hexagonal SnNa6S4 [P6_3mc, no. 186]
functional: HSE06 hybrid DFT
computed min. direct gap: 2.022 eV

C6H10Cl4N4Sn [P-1], at 1 GPa
functional: HSE06+D3
computed min. direct gap: 2.479 eV

monoclinic KCN5O2 [Cc, no. 9], under biaxial strain of -1% in the (001) plane
functional: PBEsol+D3
computed min. direct gap: 2.811 eV

tetragonal GaSr2O3Br [P4/nmm, no. 129], at 9 gigapascals
functional: vdW-DF3-opt1
computed min. direct gap: 3.179 eV

orthorhombic Ga2Zn6Ag3BO12 [I222, no. 23], under biaxial strain of +1.5% in the (010) plane
functional: HSE06 hybrid DFT
computed min. direct gap: 1.692 eV

trigonal ordered PtS1.6Se0.4 [P-3m1, no. 164], at 0.5 gigapascals
functional: HSE06+D3
computed min. direct gap: 1.456 eV

orthorhombic ordered Ba0.5Sr0.5Al2S4 [C222, no. 21], under biaxial strain of +2% in the (100) plane
functional: HSE06 hybrid DFT
computed min. direct gap: 4.905 eV
elastic strain energy: 4.125 meV/atom
mean biaxial stress (tension positive): 1.268 GPa

β-indium(II) selenide, under biaxial strain of -1% in the (0001) plane
functional: DFT-LDA
computed min. direct gap: 0.384 eV
experiment: unstrained InSe (P63/mmc): band gap 1.28 eV

MgAg2SiSSe3 [Cm]
functional: PBEsol0
computed min. direct gap: 2.544 eV

orthorhombic Zn3Hg2MgTe6 [Pmm2, no. 25], at 3 gigapascals
functional: HSE06 hybrid DFT
computed min. direct gap: 1.544 eV
mh* (harmonic average over directions): 0.238 mₑ

AgCNO [Pnnm]
functional: r2SCAN meta-GGA
computed min. direct gap: 2.333 eV

rhombohedral BiSbSeTe2 [R3m, no. 160]
functional: optB88-vdW
computed min. direct gap: 0.190 eV

VCoSi [R-3m]
functional: DFT-LDA
computed min. direct gap: 0.181 eV

Cd3Sn3S4Se2 [C2/m]
functional: N12-SX
computed min. direct gap: 1.127 eV

monoclinic AuNCO [Pm, no. 6]
functional: HSE06 hybrid DFT
computed min. direct gap: 1.420 eV
median optical excitation energy: 4.631 eV

monoclinic C31H19N3 [Cc, no. 9]
functional: mTASK
computed min. direct gap: 2.997 eV

C28H30O2S2 [P-1]
functional: HSE06+D3
computed min. direct gap: 1.662 eV
mh* (harmonic average over directions): 2.626 mₑ

A-type Y2O3 [P-3m1], -3.6% uniaxial strain along [1-100]
functional: HSE06 hybrid DFT
computed min. direct gap: 6.024 eV
mh* (harmonic average over directions): 0.898 mₑ
elastic strain energy: 5.602 meV/atom
uniaxial stress σ (positive in tension): -3.981 GPa
experiment: unstrained Y2O3 (Ia-3): band gap 5.6 eV (approximate)

hexagonal molybdenum(IV) sulfide [P-6m2, no. 187], under biaxial strain of +3% in the (0001) plane, other dimensions fixed
functional: r2SCAN+D3(BJ)
computed min. direct gap: 1.458 eV

tetragonal carbon disulphide [P4_2/mnm, no. 136], at 2 gigapascals
functional: HSE06 hybrid DFT
computed min. direct gap: 3.334 eV

tetragonal carbon dioxide [P4_2/mnm, no. 136], at 0.5 gigapascals
functional: HSE06+D3
computed min. direct gap: 8.830 eV

monoclinic BClBrI [P2_1/m, no. 11], under biaxial strain of -1% in the (010) plane
functional: GW (G₀W₀@HSE06)
computed min. direct gap: 6.714 eV

C6H4BCl3N2Se [C2/m], at 1.5 GPa
functional: HISS
computed min. direct gap: 2.344 eV

tetragonal Pb5MgO6 [P4mm, no. 99], at 3 gigapascals
functional: PBE0@PBE
computed min. direct gap: 3.491 eV